Simulation summary

Task: estimate the HSE06 result for the (11$\bar{2}$0) surface plane of Ca$_{3}$STe$_{2}$ (P$\bar{3}$m1) (d$_{slab}$ = 8.6 Å).
Answer: EA 2.23 eV

Task: estimate the GGA-PBEsol result for VTiSi$_{4}$ (C2/m).
Answer: Debye characteristic temperature from elastic data 676.0 K

As measured, YNbO4 (C2/c) has a volume of 12.36 Å³/atom (diffraction).
Q: What does GGA-PBEsol give for fergusonite yttrium orthoniobate?
A: The mean atomic volume is 12.1 Å³ per atom.

Q: What does r²SCAN give for the (110) surface plane of FeHfScMg (P4mm) (d$_{slab}$ = 6.5 Å)?
A: The vacuum work function is 3.80 eV.

Q: What does MS-B86bl give for the (110) surface plane of CuNi$_{2}$Sb (Fm$\bar{3}$m) (d$_{slab}$ = 8.3 Å)?
A: The density of states within about 0.2 eV of the Fermi energy is 0.694 states/eV per atom.

Task: estimate the GGA-PBEsol result for neutral Nb on the W site (next to 2 Nb and 6 W) in Mo$_{2}$W$_{5}$Nb (C2/m) (24-atom supercell).
Answer: density of states within about 0.4 eV of the Fermi energy 0.469 states/eV per atom

Q: What does MS-PBEl give for palladium(II) sulfide (P6$_{3}$/mmc)?
A: The density of states within about 0.4 eV of the Fermi energy is 0.554 states/eV per atom.

Q: What does r2SCAN+SOC give for the (10$\bar{1}$0) surface plane of TaYN$_{2}$ (R$\bar{3}$m) (d$_{slab}$ = 3.7 Å)?
A: The vacuum work function is 3.48 eV.